Formula; Space group; Case; Method; Calculated E_gap [eV]; measured
Pt₃HfSe₈; C2/m; free-standing 2D crystal, number of layers: 1; DFT (LDA); 0.58; -
Cu₂YbSi₂; I4/mmm; -; DFT-HSE06; 0.00; band gap 0 eV (a metal, no gap)
MgBeZnTe3; P3m1; (11-20) surface, 6.4 Å film; HISS+SOC; 2.59; -
Bi5SbS4Te5; Cm; sheet, 1 layer; HISS+SOC; 0.74; -
MnP-type IrSi; -; (010) facet, 9.7 Å thick film; DFT-HSE06; 0.00; -
VAg₂KO₄; I-42m; (100) facet, 5.8 Å thick film; HISS; 3.19; -
SrRbCl₃; Pnma; (100) facet, 7.9 Å thick film; HISS; 6.49; -
CoCr2Te4; C2/m; (110) surface, 11.2 Å film; r2SCAN+rVV10; 0.00; -
Zn4As7P; P1; -; B1WC; 1.85; -
AuCoF6; P-1; sheet, 2 layers; PBEsol+DMFT; 1.54; -
Al₃GaN₂As₂; Cmm2; -; DFT-PBEsol; 0.00; -
Zr2NbSb; P4/mmm; -; r2SCAN+SOC; 0.00; -
Ba8Ca; I4/mmm; (100) surface, 12.8 Å film; DFT-HSE06; 0.00; -
VHf₄N₄; I4/m; -; DFT-HSE06; 0.00; -
LaBiIn2O6; Pmn21; -; r2SCAN0; 5.09; -
InAlGa₂Mn₂; Amm2; -; AM05; 0.00; -
CoFeBaP₂; I-4m2; -; HSE12s; 0.00; -
TaRh2; I41/amd; (101) surface, 7.6 Å film; DFT-HSE06; 0.00; -
SnIn₆Au₂; P-3m1; (10-10) facet, 16.1 Å thick film; DFT-HSE06; 0.00; -
Ga₃Co₄Ge; P4/mmm; (110) facet, 8.0 Å thick film; DFT (LDA); 0.00; -
NbSe₅; Cmcm; free-standing 2D crystal, number of layers: 3; HISS; 0.00; -
Pt₂YMg₄; P4₂/mnm; (001) facet, 4.4 Å thick film; DFT-r2SCAN; 0.00; -
CdSiPAs; Cc; -; PBE0; 2.54; -
AlW; P4/nmm; -; DFT-HSE06; 0.00; -
SnNi₂As; Pmmn; (001) facet, 13.0 Å thick film; r2SCAN+rVV10; 0.00; -
Pt₃Fe₂W; P4/mmm; -; PBEsol+DMFT; 0.00; -
Bi₂La₃Se; P-3m1; (10-10) facet, 15.7 Å thick film; DFT-PBEsol; 0.00; -
Ga₃Ag₃Mg; R-3m; (11-20) facet, 8.3 Å thick film; DFT-r2SCAN; 0.00; -
Ag₅Au₇; C2/m; (010) facet, 13.0 Å thick film; DFT-r2SCAN; 0.00; -
Cs2SrSn2S4; C2/m; -; rSCAN; 1.10; -
Cd₂RbCsP₂; P-3m1; -; DFT-HSE06; 0.92; -
Bi₂Ti₆N; -; (0001) thin film, ~14 Å thick, indexed on the ordered crystal's axes; BEEF-vdW; 0.00; -